Simulation summary

With GW (G₀W₀@r2SCAN), we obtain for Mn substituting for W in scheelite-type BaWO4 (space group I41/a) (1 in 4) (remark: doubtful) a calculated maximum gap around the Fermi energy of 2.412 eV. With LDA, we obtain for Cs2KIrBr6 (space group Fm-3m) a calculated maximum gap around the Fermi energy of 1.301 eV and a calculated ε(lowest unoccupied) − ε(highest occupied) of 1.301 eV. With r2SCAN0, we obtain for Ba2ZrS2Te2 (space group I4/mmm) a calculated maximum gap around the Fermi energy of 1.476 eV and a calculated ε(lowest unoccupied) − ε(highest occupied) of 1.476 eV. With WC, we obtain for Sc3In3Ga2N8 (space group P2/m) a calculated maximum gap around the Fermi energy of 1.262 eV and a calculated ε(lowest unoccupied) − ε(highest occupied) of 1.262 eV. Calculations on sphalerite-type cadmium selenide with PBEsol yield a calculated maximum gap around the Fermi energy of 0.481 eV and a calculated ε(lowest unoccupied) − ε(highest occupied) of 0.481 eV. As measured, CdSe (F-43m) has a band gap of 1.7 eV (zincblende, 300 K). With GW (G₀W₀@PBEsol), we obtain for Cd substituting for Zn in Mg2ZnO3 (space group P4/mmm) (1 in 8) a calculated maximum gap around the Fermi energy of 3.454 eV and a calculated ε(lowest unoccupied) − ε(highest occupied) of 3.454 eV. Calculations on neutral Kr in an interstitial position (Kr_{i}) in RbBrCl2 (space group P63/mmc) (periodic cell with 32 atoms) with HSE06 yield a calculated maximum gap around the Fermi energy of 3.659 eV and a calculated ε(lowest unoccupied) − ε(highest occupied) of 3.659 eV. With HSE06, we obtain for a Sr-for-Ru substitution (Sr_{Ru}) in FeSi-type ruthenium monosilicide (space group P213) (1/16 substitution) a calculated maximum gap around the Fermi energy of 0.455 eV and a calculated ε(lowest unoccupied) − ε(highest occupied) of 0.455 eV. In the lab, undoped RuSi (P213) shows a band gap of 0.31 eV (activated resistivity). With HSE06, we obtain for titanium dioxide(B) (space group C2/m) a calculated maximum gap around the Fermi energy of 4.445 eV and a calculated ε(lowest unoccupied) − ε(highest occupied) of 4.445 eV. In the lab, TiO2 (C2/m) shows a band gap of 3.0 eV (TiO2 (B), n-type). Calculations on a Br-for-Se substitution (Br_{Se}) (5-fold site) in BaBiSe3 (space group P-1) (1/18 substitution) with r2SCAN yield a calculated maximum gap around the Fermi energy of 0.787 eV and a calculated ε(lowest unoccupied) − ε(highest occupied) of 0.000 eV. In the lab, undoped BaBiSe3 (orthorhombic BaBiSe3 type, P212121) shows a band gap of 0.9 eV (powder, 300 K, diffuse reflectance). With PBEsol, we obtain for Ba2LaCu5S6 (space group C2/m) a calculated maximum gap around the Fermi energy of 0.808 eV and a calculated ε(lowest unoccupied) − ε(highest occupied) of 0.808 eV. With HSE06, we obtain for ScAuOSe (space group P21) a calculated maximum gap around the Fermi energy of 2.158 eV and a calculated ε(lowest unoccupied) − ε(highest occupied) of 2.158 eV. Calculations on a Eu-for-La substitution (Eu_{La}) in delafossite LaCuO2 (space group R-3m) (25% Eu-doped) with HSE06 (remark: doubtful) yield a calculated maximum gap around the Fermi energy of 2.313 eV. Calculations on a neutral O-site vacancy (v_{O}) (next to 1 Hf and 2 V) in V4HfTiO10 (space group Amm2) (periodic cell with 48 atoms) with B1WC (remark: doubtful) yield a calculated maximum gap around the Fermi energy of 1.318 eV and a calculated ε(lowest unoccupied) − ε(highest occupied) of 1.318 eV. With LDA, we obtain for Na3InP2O8 (space group C2/m) a calculated maximum gap around the Fermi energy of 3.316 eV and a calculated ε(lowest unoccupied) − ε(highest occupied) of 3.316 eV. With WC, we obtain for a neutral Al-site vacancy (V_{Al}) (site 2 of 2) in YAM (YAM) (periodic cell with 60 atoms) a calculated maximum gap around the Fermi energy of 3.243 eV and a calculated ε(lowest unoccupied) − ε(highest occupied) of 0.580 eV. With HSE06, we obtain for beta-molybdenum disilicide (space group P6222) a calculated maximum gap around the Fermi energy of 0.568 eV and a calculated ε(lowest unoccupied) − ε(highest occupied) of 0.568 eV. With HSE06, we obtain for Al8As5Sb3 (space group P1) a calculated maximum gap around the Fermi energy of 1.578 eV and a calculated ε(lowest unoccupied) − ε(highest occupied) of 1.578 eV. With HSE06, we obtain for K2Pb2AsSb (space group P3m1) a calculated maximum gap around the Fermi energy of 0.597 eV and a calculated ε(lowest unoccupied) − ε(highest occupied) of 0.597 eV. Calculations on Mg3ZnO4 (space group C2/c) with DD-PBE0 yield a calculated maximum gap around the Fermi energy of 6.431 eV and a calculated ε(lowest unoccupied) − ε(highest occupied) of 6.431 eV. With PBEsol, we obtain for neutral H in an interstitial position (H_{i}) in CsNaHgS2 (space group C2/m) (periodic cell with 30 atoms) a calculated maximum gap around the Fermi energy of 1.136 eV and a calculated ε(lowest unoccupied) − ε(highest occupied) of 0.181 eV. With PBEsol, we obtain for KSb (space group P21/c) a calculated maximum gap around the Fermi energy of 0.670 eV and a calculated ε(lowest unoccupied) − ε(highest occupied) of 0.670 eV. Experiment gives it a band gap of 0.9 eV. Calculations on a neutral Na-site vacancy (V_{Na}) in sodium iodate (space group Pnma) (periodic cell with 40 atoms) with LDA yield a calculated maximum gap around the Fermi energy of 2.505 eV and a calculated ε(lowest unoccupied) − ε(highest occupied) of 0.837 eV. With SCAN+rVV10, we obtain for Hg substituting for Zn in Cd3ZnSe4 (space group Pmm2) (1 in 4) a calculated maximum gap around the Fermi energy of 0.844 eV and a calculated ε(lowest unoccupied) − ε(highest occupied) of 0.844 eV. With HSE06+D3(BJ), we obtain for an As-for-S substitution (As_{S}) (site 2 of 3) in Hf3Sn2S3Se7 (space group P3m1) (1/9 substitution) (remark: doubtful) a calculated maximum gap around the Fermi energy of 0.877 eV. Calculations on Zn4O3S (space group I-42m) with LDA yield a calculated maximum gap around the Fermi energy of 0.752 eV and a calculated ε(lowest unoccupied) − ε(highest occupied) of 0.752 eV. Calculations on a neutral Sr-on-Ba antisite defect (Sr_{Ba}) in Ba2SrUO6 (space group R-3) (periodic cell with 30 atoms) with HSE06 yield a calculated maximum gap around the Fermi energy of 4.207 eV and a calculated ε(lowest unoccupied) − ε(highest occupied) of 4.207 eV. Calculations on a Br-for-S substitution (Br_{S}) (site 8 of 8) in Cd3HgS4 (space group P1) (1/16 substitution) with PBEsol yield a calculated maximum gap around the Fermi energy of 0.570 eV and a calculated ε(lowest unoccupied) − ε(highest occupied) of 0.000 eV. With HSE06, we obtain for a neutral In-site vacancy (V_{In}) in In2Al3Sb5 (space group I-4m2) (periodic cell with 30 atoms) a calculated maximum gap around the Fermi energy of 1.060 eV and a calculated ε(lowest unoccupied) − ε(highest occupied) of 0.000 eV. With DD-PBE0, we obtain for a neutral Al-site vacancy (V_{Al}) (site 2 of 5) in Sc2InAl5N8 (space group Pm) (periodic cell with 32 atoms) (remark: doubtful: the moment doesn't fit the electron count, so bands are partly filled on this k-mesh) a calculated maximum gap around the Fermi energy of 1.536 eV, a calculated ε(lowest unoccupied) − ε(highest occupied) of 0.000 eV, a total magnetic moment per cell of 1.5 μB and a largest single-site spin moment (m_max) of 0.546 μB. With HISS, we obtain for an Ir-for-Nb substitution (Ir_{Nb}) in fergusonite gadolinium niobate (1/4 substitution) (remark: doubtful) a calculated maximum gap around the Fermi energy of 2.434 eV. Experimentally, undoped GdNbO4 (monoclinic fergusonite, C2/c) has a band gap of 4.93 eV (powder, UV-vis diffuse reflectance). Calculations on W3MoSe5Te3 (space group P1) with rVV10 (remark: doubtful: it relaxed to a cell whose proportions differ from the given one's by over 8%) yield a calculated maximum gap around the Fermi energy of 0.799 eV and a calculated ε(lowest unoccupied) − ε(highest occupied) of 0.799 eV.